Simulation summary

CdZnSnO4 (Pmma, #51), neutral zinc vacancy, simulation box of 28 atoms | PBE | mean outward NN displacement Δr around the defect: 0.086 Å | greatest distance moved by any host atom: 0.136 Å
ordered Zr0.25Ti0.75O2 (C222, #21), sulfur at the oxygen position (site 2 of 3), 1/24 substitution | PBE | unit cell dimension a: 5.508 Å | b: 10.05 Å | c-axis lattice parameter: 5.526 Å | average distance from the dopant site to its 3 nearest neighbors: 2.391 Å | relative change in volume per atom: 2.882 %
ordered In0.5Ga0.5P(11-20) surface (P3m1, #156), slab thickness = 8.0 Å | PBEsol | conduction band minimum below the vacuum level: 3.82 eV
Fe4Pt3Pd (Cmmm, #65), nickel at the platinum position (next to 8 Fe, 2 Pd and 2 Pt), 16.7% Ni-doped | PBEsol | D(E) averaged from about 0.4 eV below to about 0.4 eV above EF: 0.754 states/eV per atom | spin polarization around the Fermi energy: -50.48 % | cell spin magnetic moment: 26.79 μ_B | maximum local spin moment: 2.921 μ_B
Ag4WO4 (I4/mmm, #139) | HSE06@PBE | calculated electronic band gap: 1.17 eV
Hf2CSn MAX phase, oxygen at the carbon position, 1/8 substitution | AM05 (remark: doubtful: it includes the strain energy of another functional's geometry) | energy of substitution: -2.25 eV
Li2TaSbO6(11-20) surface (R-3, #148), slab thickness = 10.4 Å | r2SCAN | surface energy per unit area: 1.51 J/m²
Fe (iron), thin film exposing the (111) face, ca. 8 Å thick, outermost iron exchanged for cobalt | PBEsol (remark: doubtful) | D(E) averaged from about 0.2 eV below to about 0.2 eV above EF: 1.628 states/eV per atom | spin polarization around the Fermi energy: -20.80 % | maximum local spin moment: 1.779 μ_B
Si6GeSn5 (P3m1, #156), gallium at the tin position (site 5 of 5), 1/15 substitution | rev-vdW-DF2 (remark: doubtful: it includes the strain energy of another functional's geometry) | energy of substitution: -0.14 eV
SnSi2O6 (C2, #5), indium at the tin position, 1/4 substitution | LDA | cell spin magnetic moment: 1 μ_B | maximum local spin moment: 0.165 μ_B
Ag3W (Fm-3m) | SevenNet-0 (machine-learned potential) | formation energy from the elements: 0.82 eV/atom
rock-salt magnesium selenide(001) surface, slab thickness = 8.2 Å | PBEsol | calculated electronic band gap: 1.86 eV; vs experiment: bulk MgSe (zinc blende, F-43m): band gap = 4.05 eV (300 K)
Co9Cu (Amm2), (010) surface, 12.5 Å film | PBE | vacuum work function: 4.46 eV
ordered W0.5Mo0.5Al5 (P312, #149) | PET-OMat-S (machine-learned potential) | C44: 111.0 GPa | νH: 0.214
CoCu(11-20) surface (P-6m2, #187), slab thickness = 5.0 Å | PBEsol (remark: doubtful: it includes the strain energy of another functional's geometry) | surface energy per unit area: 2.68 J/m²
ordered Na0.5Li0.5S (P3m1, #156) | PBE | hole effective mass mh* harmonically averaged over directions: 1.556 m_e
MoPt2(001) surface (Immm, #71), slab thickness = 16.5 Å | r2SCAN+rVV10 (remark: doubtful: it includes the strain energy of another functional's geometry) | surface energy per unit area: 2.86 J/m²
cubic indium(III) phosphide (F-43m, #216) | PET-OMAD-S (machine-learned potential) | average volume per atom: 25.4 Å³ per atom; vs experiment: volume = 25.41 Å³/atom (diffraction)
InGaSe3, lead at the indium position in a sheet, 14.3% Pb-doped | PBE | geometric thickness (center to center of the outermost atoms): 6.668 Å | average distance from the dopant site to its 6 nearest neighbors: 2.916 Å | change in the in-plane area per atom: 0.769 %
Ba2TiNbO6 (P4/mmm), neutral Ti interstitial, 30-atom cell | PBE | greatest distance moved by any host atom: 0.480 Å
MnHfO3 (R3c, #161), neutral hafnium antisite on the manganese site, simulation box of 40 atoms | WC (remark: doubtful: the moment doesn't fit the electron count, so bands are partly filled on this k-mesh) | cell spin magnetic moment: 3.297 μ_B | maximum local spin moment: 4.219 μ_B
Bi2O2Se (bismuth oxyselenide) (I4/mmm, #139) | WC (remark: doubtful: it includes the strain energy of another functional's geometry) | formation energy from the elements: -1.02 eV/atom; vs experiment: formation enthalpy = -437.7 kJ/mol (298 K, temperature dependence of measured decomposition pressure)
ZrPI (P3m1, #156), 2D sheet, 2-layer | PBE+D3(BJ) | cleavage energy: 0.57 J/m²
Co3Sn2S2 (R-3m, #166), neutral sulfur vacancy, supercell size: 28 atoms, reference: pure elements | MACE-MPA-0 (machine-learned potential) | formation enthalpy: 2.30 eV